Computed values

EV93 run on titanium(IV) fluoride (TiF₄) [#43] finished: calculated minimum vertical band gap = 4.731 eV
HSE06 run on AlB2N3 [Imm2], -1.5% uniaxial strain along [010], other dimensions held finished: calculated minimum vertical band gap = 4.896 eV
HSE06 run on In3Al3NP5 [P3m1], at 1.5 GPa finished: calculated minimum vertical band gap = 0.337 eV
r²SCAN+D3(BJ) run on Sb1 Sc1 Se2 Te1 [#8] finished: calculated minimum vertical band gap = 1.007 eV
HSE06 run on potassium lanthanum sulfide (KLaS₂) [#166], -3% [11̄00] uniaxial strain finished: calculated minimum vertical band gap = 3.685 eV, energy relative to the unstrained structure = 5.813 meV atom⁻¹, longitudinal stress in uniaxial tension (+) or compression (−) = -2.094 GPa
HSE06@PBE run on MgCd2S3 [P3m1], +2.4% biaxial strain in the (0001) plane finished: calculated minimum vertical band gap = 2.455 eV
DD-r²SCANH run on ordered ZnS₀.₂₅Se₀.₂₅Te₀.₅ [#8], -1.5% [010] uniaxial strain finished: calculated minimum vertical band gap = 1.582 eV
mBEEF run on LaInTe2 [R3m], +1% uniaxial strain along [11-20] finished: calculated minimum vertical band gap = 1.692 eV
DD-r²SCANH run on Cd1 Na2 Sn1 Te4 [#82] finished: calculated minimum vertical band gap = 2.406 eV
MGGAC run on ordered Hf₀.₂₅Zr₀.₂₅Ti₀.₅S₂ [#156], -1% [112̄0] uniaxial strain finished: calculated minimum vertical band gap = 0.867 eV
r²SCAN+rVV10 run on PbSnSeTe [Amm2], -1% biaxial strain in the (010) plane finished: calculated minimum vertical band gap = 0.562 eV
r²SCAN0 run on ordered PbS₀.₂₅Te₀.₇₅ [#12], +1.5% [010] uniaxial strain finished: calculated minimum vertical band gap = 1.908 eV
B3LYP run on kesterite copper zinc tin selenide finished: calculated minimum vertical band gap = 1.051 eV [lab value: band gap 0.95 eV (tetragonal (kesterite or stannite), 300 K, spectroscopic ellipsometry)]
r²SCANh run on As2 In2 K1 O1 Rb1 [#8], +0.75% [010]/[100] shear strain finished: calculated minimum vertical band gap = 1.711 eV, energy relative to the unstrained structure = 0.097 meV atom⁻¹, τ_shear = 0.155 GPa
r²SCAN0 run on Cs2CaMgSb2 [P-4m2], on the lattice of Cs2CaMgBi2 finished: calculated minimum vertical band gap = 2.559 eV
GW (G₀W₀@r²SCAN) run on In4GaBP6 [C222], on the lattice of In4GaBAs6 finished: calculated minimum vertical band gap = 0.735 eV